Simulation summary

r2SCAN gives Fe2Ga (space group P-3m1) a total magnetic moment per atom of 1.66 μB per atom.
the Boltzmann equation for a metal (r2SCAN, scaled by Ziman's formula, with PBEsol's spin-orbit correction) gives Os2O3Br4 (space group Pmmm) (spin-orbit: if heavy) a r2SCAN Ziman electron-phonon resistivity at 77 K, SOC-corrected where applicable of 3.71 μΩ cm.
r2SCAN gives zinc-blende ZnO (temperature: 300) a c-axis lattice thermal conductivity at room temperature from the Boltzmann transport equation with r2SCAN of 52.95 W/(m·K) and a r2SCAN lattice thermal conductivity to linear CTE ratio κ_L/α at room temperature of 14.27 MW/m. In experiments on ZnO (P63mc), the thermal conductivity is 54 W/(m K) (single crystal, along c, 300 K).
r2SCAN gives GaCdLi (space group Pnma, #62) a heat of formation of -0.19 eV per atom.
a learned potential, harmonic, on a structure that the potential relaxed and DFT didn't gives Rb6PdH2 (space group C2/m) a frequency of the softest zone-centre optic mode with a machine-learning interatomic potential (negative when imaginary) of 20 cm-1, an ω_max(Γ) (MLIP, no LO-TO splitting) of 1658 cm-1, a lowest phonon frequency at cell-doubling wavevectors from a machine-learning potential (negative if imaginary) of 7 cm-1 and a phonon ω_max (MLIP) of 1659 cm-1.
r2SCAN+rVV10 predicts that NdOF (space group P-62m) (remark: 4f levels left out) has a calculated electronic band gap of 2.98 eV.
r2SCAN gives FeNi₂O₄(310) (space group Fd3̄m, #227) a surface energy σ of 1.45 J m-2.
r2SCAN+U predicts that Mo₃LuLiO₈(101̄1) (space group P6₃mc, #186) (remark: may be polar) has a surface energy σ of 1.78 J m-2.
HSE06 predicts that SiB (space group P63/mmc) has a calculated electronic band gap of 0.00 eV.
r2SCANh predicts that ZrBaO₃ (space group Pm3̄m, #221) has a calculated electronic band gap of 4.59 eV. In the lab, ZrBaO3 (cubic perovskite, Pm-3m) shows a band gap of 4.76 eV (UV-visible transmittance).
r2SCAN predicts that LiSr4CeCd4As7 (space group R3m) (no spin) has a heat of formation of -1.02 eV per atom.
r2SCAN gives FeMnSi₃ (space group P4̄c2, #116) a mean atomic volume of 12.2 Å^3/atom.
r2SCAN gives Ir₂AlO₆ (space group Pbcn, #60) a bulk modulus K of 243 GPa.
rev-vdW-DF2 predicts that InC₃Te (space group P6̄m2, #187) has a heat of formation of -0.10 eV per atom.
r2SCAN predicts that AgLaCaSeS₂(115) (space group Pnma, #62) has a surface energy σ of 0.60 J m-2.
rev-vdW-DF2 predicts that Sn₂SrSb₂ (space group R3̄m, #166) has a heat of formation of -0.46 eV per atom.
r2SCAN predicts that Ni₄Zr₅P₄ (space group I4/m, #87) has a clean-limit λ_L (r2SCAN, SOC-corrected where applicable) of 80 nm, a clean-limit coherence length of 2476 nm, a λ⟨ω²⟩ (r2SCAN, with any SOC correction) of 238 meV² and a r2SCAN logarithmically averaged phonon energy ħω_log, with the spin-orbit coupling correction if any of 22.9 meV.
Meep, on r2SCAN gives Bi₆CaS₄ (space group P3̄m1, #164) a wire-grid polarisation extinction ratio for 365 nm light of 46.0 dB and a transmittance of the wire-grid polariser at a wavelength of 365 nm of 61 %.
PBE0 predicts that HfSiO₄ (space group P6₄22, #181) has a heat of formation of -3.14 eV per atom. Measurements on HfSiO4 (I41/amd) find a formation enthalpy of -2050 kJ/mol (powder, 298 K, drop solution calorimetry).
r2SCAN+rVV10 gives InPSe₂S₂ (space group P4̄, #81) a heat of formation of -0.41 eV per atom.
r2SCAN+U predicts that V₂Cu₅O₈ (space group P1̄, #2) has a mean atomic volume of 12.8 Å^3/atom.
HSE06 predicts that PbGe₅O₁₂ (space group P2, #3) has a calculated electronic band gap of 2.54 eV.
r2SCAN predicts that GaAcO₃ (space group Pm3̄m, #221) has a ρ_calc of 9.31 g/cc, an E_hull (compound itself excluded from the hull) of -42 meV per atom and an atomization energy per atom of 5.91 eV per atom.
r2SCAN+U gives NiPtO3 (space group P21/c) a total magnetic moment per atom of 0.00 μB per atom.